Calculated properties

Within HSE06, the (100) surface of Rh2AgGa2 (P4/mbm) (3.5 Å thick) is found to have a computed electronic band gap of 0.0 eV. A (001) slab of RuFeIr3 (approximately 10 Å thick, indexed in the ordered unit cell, with Co on the outermost Ir sites) was studied in BEEF-vdW, where its computed electronic band gap equals 0.0 eV. Within HSE06, the (10-10) surface of SrSiV2O8 (P-3) (9.2 Å thick) is found to have a computed electronic band gap of 4.6 eV. Within HISS, the (101) surface of MoCuAl4 (P4/mmm) (6.7 Å thick) is found to have a computed electronic band gap of 0.0 eV. Within HSEsol, the (001) surface of CuIn4 (P4/nbm) (11.5 Å thick) is found to have a computed electronic band gap of 0.0 eV. The (010) surface of Mg3SeTe2 (Cc) (6.7 Å thick) was studied in mTASK, where its computed electronic band gap equals 4.0 eV. The (100) surface of Ta3Mo (C2/m) (9.2 Å thick) was studied in HSE06, where its computed electronic band gap equals 0.0 eV. The (100) surface of In4GaN5 (Imm2) (5.2 Å film) was studied in HSEsol, where its computed electronic band gap equals 1.4 eV. Experimentally, Ga0.2In0.8N (alloy, P63mc) has a band gap of 0.98 eV (film, 10 K, photoluminescence). Within r²SCAN+SOC, the (110) surface of Mg3AgCu2 (P4/mmm) (6.6 Å thick) is found to have a computed electronic band gap of 0.0 eV. The (100) surface of TaCoNi (I4mm) (4.7 Å thick) was studied in PBEsol+SOC, where its computed electronic band gap equals 0.0 eV. Within r²SCAN, the (110) surface of Fe6CoPt2Ni (P4mm) (5.8 Å thick) is found to have a computed electronic band gap of 0.0 eV. Ti5Te (Cmmm) was studied in HSE03, where its computed electronic band gap equals 0.0 eV. Within HSE06, Mg4PdZn2 (R-3m) is found to have a computed electronic band gap of 0.0 eV. Within rVV10, a sheet of Bi2Se2Te (R3m) (1 layer) is found to have a computed electronic band gap of 0.9 eV. When bulk Bi2Se2Te (alloy, R-3m) is measured, the band gap is 0.25 eV (ARPES at 10-80 K). ordered Sc5Ag4Sn0.5Si0.5 (I4/mmm) was studied in HSE06, where its computed electronic band gap equals 0.0 eV. The (11-20) surface of ordered SrZnGe0.5Sn0.5 (P-6m2) (4.5 Å thick) was studied in LDA, where its computed electronic band gap equals 0.3 eV. Within HSE06, the (11-20) surface of HCoOCl (P6_3mc) (4.9 Å thick) is found to have a computed electronic band gap of 3.9 eV. Within r²SCAN, ordered Bi2S1.5Se1.5 (Pmc2_1) is found to have a computed electronic band gap of 1.4 eV. Within HSE06, ordered Cd0.25Zn0.75S (Pmn2_1) is found to have a computed electronic band gap of 2.9 eV. In the lab, Cd0.25Zn0.75S (alloy, P63mc) shows a band gap of 3.2 eV (film, optical absorption). The (001) surface of CrPd4 (I4/m) (3.9 Å film) was studied in HSE06 (remark: not the ground state), where its computed electronic band gap equals 0.0 eV. A two-dimensional crystal of NiTa2Se6 (C2/m) (1-layer) was studied in PBEsol, where its computed electronic band gap equals 0.0 eV. BaSrHfS4 (Cmmm) was studied in r²SCAN+SOC, where its computed electronic band gap equals 1.0 eV. Within HISS, PtTa2Se6 (C2/m) is found to have a computed electronic band gap of 0.0 eV. Within HSE06, La6CuSe5 (C2/m) is found to have a computed electronic band gap of 0.0 eV. The (001) surface of OsGa2 (Fddd) (4.3 Å thick) was studied in WC, where its computed electronic band gap equals 0.0 eV. ordered Sn0.2Ge0.8Se0.8Te0.2 (R3m) was studied in r²SCAN, where its computed electronic band gap equals 0.3 eV. Within M05, diphosphorus triselenide (C2/m) is found to have a computed electronic band gap of 1.6 eV. K3Na3BiSb (Cm) was studied in SG4 (remark: doubtful: the gap is so narrow that the bands may be crossed or inverted), where its computed electronic band gap equals 0.1 eV. Within HSE06, the (10-10) surface of Ca2Pd6Ge3 (P-62m) (18.9 Å thick) is found to have a computed electronic band gap of 0.0 eV. Within PBEsol, a (10-10) slab of Y3PtZn3Si2 (approximately 12 Å thick, indexed in the ordered unit cell, with La on the outermost Y sites) is found to have a computed electronic band gap of 0.0 eV. Within HSE06, the (110) surface of YPtPdIn (F-43m) (9.5 Å thick) is found to have a computed electronic band gap of 0.0 eV. Hf3Cu4SiGe (P-6) was studied in HSE03, where its computed electronic band gap equals 0.0 eV.